InSiS₃ (space group P3̄1m), [11̄00] axis strained uniaxially by +2% / HSE06+D3 / volume: 23 A^3/atom
HgZn4S3Se2 (space group Imm2) / Stillinger-Weber (force field) / K0: 76 GPa
SbBr3 (space group P-31m) / r2SCAN+rVV10 / K0: 13 GPa
Ba₂In (space group P6̄2m) / PET-OMAD-S (machine-learned potential) / elastic stiffness coefficient c44: 11.38 GPa / Voigt-Reuss-Hill Poisson ratio ν_VRH: 0.358 / speed of sound (longitudinal, polycrystalline): 2.182 km/s / vt (polycrystal): 1.026 km/s / θD from the mean sound velocity: 97.77 K
IrCuAl (space group Imma), on the lattice of CoCuAl / PBEsol / mean nearest-neighbour distance: 2.459 angstrom / mean Ir-site bond distance (CN = 6): 2.357 angstrom
CuS₂C₂O₆F₆ (space group P1̄), [010] axis strained uniaxially by -0.5% / SevenNet-0+D3(BJ) (machine-learned potential) / volume: 13 A^3/atom; vs measured: unstrained CuS2C2O6F6 (P-1): volume 13.02 Å³/atom (diffraction)
C₃H₆MoN₂O₆ (space group P2₁/m), under 4.5 GPa / r2SCAN+rVV10 / mass per unit volume: 2.744 g/cm3 / mean nearest-neighbour distance: 1.217 angstrom / shortest H nearest-neighbour distance: 0.978 angstrom / maximum distance from H to its first-shell neighbors: 1.077 angstrom / (V − V0)/V0: -14.86 %
Pb₂SnS₃ (space group Immm), starting from the Immm structure / SOGGA / E_f: -0.5 eV per atom
KLiZn₃O₄ (space group Cm), (001) biaxial strain, ε = +1% / r2SCAN / maximum distance from K to its first-shell neighbors: 3.014 angstrom / strain perpendicular to the (001) plane: -1.105 %
MgCd₂Y₃Au₂Ag (space group Ama2) / HSE06 (remark: doubtful: it includes the strain energy of another functional's geometry) / relative energy taking the Amm2 atomic ordering with 67% unlike-species pairs as zero: 2.408 meV/atom
CsLaSeTe (space group R3m) / HSE06 / E_f: -1.9 eV per atom
Zn₂Si₂AsP₂Sb (space group P1) / r2SCAN / calculated minimum direct energy gap: 1.105 eV
Ga3BN3P (space group Cm) / HSE06 (remark: doubtful) / calculated minimum direct energy gap: 0.611 eV
lithium aluminate (LiAlO₂) (space group Aem2) / HSE06+BSE / RI at 589 nm (incl. excitons): 1.758; vs measured: LiAlO2 (phase not stated): refractive index 1.6223 (at 589 nm, middle principal value)
CrNiSi (space group Pnma), spins up-up-down-down / LDA / magnetization M: 0.0 Bohr magnetons per atom
Sn₅STe₄ (space group R3̄m), under 4 GPa / PBEsol / volume: 27 A^3/atom